Simulation summary

Crystal & Symmetry & System & Theory & Remark & Result & expt. \\
\hline
monoclinic Bi$_3$SbS$_2$Te$_4$ & Cm, no. 8 & atomically thin sheet, 1 layer thick & r2SCAN+D4 & doubtful & conduction band minimum below the vacuum level 4.26 eV & - \\
rhombohedral molybdenum disulfide & - & atomically thin sheet, 4L & PBE+D3(BJ) & - & average electron effective mass 0.74 mₑ & - \\
rhombohedral ZnSiN$_2$ (zinc silicon nitride) & R3m, no. 160 & (11-20) surface, 4.5 Å thin film & LDA & - & valence band maximum below the vacuum level 5.81 eV & - \\
monoclinic CdSiO$_3$ (cadmium metasilicate) & Cm, no. 8 & - & GW (G0W0@PBE) & - & calculated E$_{gap}$ 2.23 eV & CdSiO3 (P21/c): band gap = 5.1 eV (powder, 10 K, synchrotron UV-VUV luminescence excitation edge) \\
rhombohedral NiAl (nickel monoaluminide) & R-3m, no. 166 & Hg$_{\mathrm{Al}}$ center, sublattice concentration 1/16 & GGA-PBEsol & doubtful & substitution energy 1.50 eV & - \\
trigonal ordered In$_{0.5}$Ga$_{0.5}$Se$_{0.75}$Te$_{0.25}$ & P3m1, no. 156 & Pb$_{\mathrm{In}}$ center (site 1 of 2), sublattice concentration 1/8 & rSCAN & doubtful: it includes the strain energy of another functional's geometry & substitution energy 1.44 eV & - \\
orthorhombic ordered Ti$_{0.5}$Zr$_{0.5}$(100) surface & Pmmn, no. 59 & 9.2 Å thin film & GGA-PBEsol & - & E$_{surf}$ 1.80 J/m² & - \\
hexagonal NbMoS$_4$ & P-6m2, no. 187 & neutral S$_{\mathrm{Nb}}$ center, in-plane strain: +3% biaxial, plane: (0001), cell size: 24 atoms, μ$_i$ = μ$_i$(pure element) & LDA & doubtful: it includes the strain energy of another functional's geometry & formation energy E$_f$ 4.24 eV & - \\